First-principles data

antiperovskite Ca₃NSb
functional: WC
G_Hill: 55.22 GPa
polycrystalline Young's modulus (Hill): 128.6 GPa
elastic tensor component C11: 138.4 GPa
elastic tensor component C12: 26.47 GPa
elastic tensor component C44: 54.73 GPa

monoclinic YNbO₄ (yttrium niobate) [#14]
functional: PBEsol
a: 5.810 Å
b: 4.955 Å
unit-cell parameter c: 5.764 Å
volumetric mass density: 5.253 g/cc
⟨dNN⟩: 2.004 Å
∠(a, c) of the conventional cell: 110.5 deg
measured: YNbO4 (β-fergusonite, C2/c): density 5.57 g/cm³ (calculated from cell)

orthorhombic IrSbS [#31], (100) facet, d_slab = 11.5 Å
functional: LDA
theoretical band gap: 0.00 eV

orthorhombic Hf₄ZrC₂N₃ [#44], (010) facet, d_slab = 6.9 Å
functional: PBE
remark: doubtful
mean density of states in a window of roughly ±0.2 eV centred on EF: 0.252 states/eV per atom

cubic AgTe₃ [#229]
functional: WC
remark: doubtful
mean density of states in a window of roughly ±0.4 eV centred on EF: 0.452 states/eV per atom

RhSi [P21/c], (010) surface, 6.9 Å film
functional: PBE
vacuum work function: 4.62 eV

m-zirconia, point defect V_{Zr}⁰, 24-site supercell
functional: BLYP
remark: doubtful: the moment doesn't fit the electron count, so bands are partly filled on this k-mesh
theoretical widest DOS gap near the Fermi level EF: 3.421 eV
theoretical energy separation between the highest filled and lowest empty states: 0.000 eV
measured: undoped ZrO2 (P21/c): band gap 5.5 eV

rhombohedral ordered PbS₀.₇₅Se₀.₂₅ [#166], (10-10) facet, d_slab = 3.6 Å
functional: PBEsol
theoretical band gap: 0.76 eV

orthorhombic Ti₂HfCN₂ [#44], point defect V_{N}⁰ (site 1 of 2), 30-site supercell, all Δμ = 0 relative to the elemental phases
functional: r2SCAN
remark: doubtful
defect formation enthalpy ΔHf: 3.01 eV

monoclinic In₂ScGaAl₂N₆ [#8]
functional: PBE
volume per atom: 13.2 Å³/atom

trigonal CaAl₂Si₂ [#164]
functional: PBEsol
a: 4.131 Å
unit-cell parameter c: 6.983 Å
volumetric mass density: 2.417 g/cc
⟨dNN⟩: 2.602 Å
smallest interatomic separation: 2.502 Å
measured: a = 4.137, c = 7.131 Å (trigonal CaAl2Si2-type, 298 K, single crystal X-ray diffraction)

triclinic HfTiV₂O₈ [#1]
functional: HSEsol
net spin moment: 0.17 Bohr magnetons per atom

cubic Ge₃As₄ [#215]
functional: RPBE
longitudinal sound speed in the polycrystalline material: 3.989 km/s
speed of sound (shear waves, polycrystal): 2.337 km/s
Debye temperature derived from elastic moduli: 264.2 K

Si2CGe [R3m], (11-20) surface, 5.3 Å film
functional: revPBE+D3(BJ)
vacuum work function: 5.08 eV

cubic In₃GaBr₃ [#221], point defect Al_{Ga}, substitution level 1/4
functional: r2SCAN
substitution energy: 0.34 eV

tetragonal Pd₃Ag [#139], (100) facet, d_slab = 5.8 Å
functional: PBEsol
⟨dNN⟩: 2.722 Å
film thickness measured between the outermost atomic centers: 4.068 Å
smallest interatomic separation: 2.693 Å

tetragonal ordered Sc₀.₅In₀.₅N [#129], point defect V_{Sc}⁰, 32-site supercell, all Δμ = 0 relative to the elemental phases
functional: PBEsol
defect formation enthalpy ΔHf: 9.08 eV

trigonal WAlN₂ [#156]
functional: PBE
mean density of states in a window of roughly ±0.2 eV centred on EF: 0.684 states/eV per atom
⟨vF⟩: 2.377 10⁵ m/s

trigonal Cu₂InAlO₄ [#164], (11-20) facet, d_slab = 4.6 Å
functional: SevenNet-0 (machine-learned potential)
E_surf: 0.77 J/m²

trigonal ordered CdSe₀.₅Te₀.₅ [#156]
functional: revPBE
volume per atom: 34.6 Å³/atom

rhombohedral Ge₃C [#160], (11-20) facet, d_slab = 7.3 Å
functional: PBE
vacuum work function: 4.14 eV

orthorhombic Ga₂AlAs₃ [#44], (010) facet, d_slab = 6.1 Å
functional: LDA
remark: doubtful: it includes the strain energy of another functional's geometry
E_surf: 0.82 J/m²

hexagonal TiMoS₄ [#187], point defect Mo_{Ti}⁰, 24-site supercell
functional: GFN1-xTB (tight binding)
remark: doubtful: it relaxed to a cell whose proportions differ from the given one's by over 8%
mean density of states in a window of roughly ±0.4 eV centred on EF: 0.492 states/eV per atom

Mg6SiGe2 [Immm], neutral H interstitial, 36-atom cell
functional: PBEsol
theoretical energy separation between the highest filled and lowest empty states: 0.000 eV

PdCoO₂ delafossite, (10-10) facet, d_slab = 4.1 Å
functional: PW91
mean density of states in a window of roughly ±0.2 eV centred on EF: 0.992 states/eV per atom

monoclinic Sc₂InAlN₄ [#8], point defect V_{Sc}⁰ (site 2 of 2), 32-site supercell, all Δμ = 0 relative to the elemental phases
functional: SevenNet-l3i5 (machine-learned potential)
defect formation enthalpy ΔHf: 7.11 eV

rock-salt aluminum nitride, point defect Pb_{Al}, substitution level 1/27
functional: LDA
remark: doubtful: it includes the strain energy of another functional's geometry
substitution energy: 9.97 eV

rhombohedral ordered Sn₀.₇₅Si₀.₂₅O₂ [#148], point defect Hᵢ⁰, 24-site supercell, all Δμ = 0 relative to the elemental phases
functional: PBEsol
defect formation enthalpy ΔHf: 0.73 eV

K2NiF4-type barium orthoplumbate, point defect F_{O} (2-fold site), 12.5% F doping
functional: LDA
theoretical widest DOS gap near the Fermi level EF: 0.460 eV
theoretical energy separation between the highest filled and lowest empty states: 0.000 eV
measured: undoped Ba2PbO4 (tetragonal, I4/mmm): band gap 1.7 eV (powder)

monoclinic ZrGeSi [#15]
functional: PET-OMat-S (machine-learned potential)
E_form: -0.55 eV atom⁻¹

NbMoS4, Bi substituting for Mo in a sheet, under -1% of biaxial strain in its plane, 25% Bi
functional: rSCAN
mean density of states in a window of roughly ±0.4 eV centred on EF: 0.312 states/eV per atom

tetragonal Ga₂AlAs₂Sb [#119]
functional: HSE06@PBE
theoretical band gap: 0.80 eV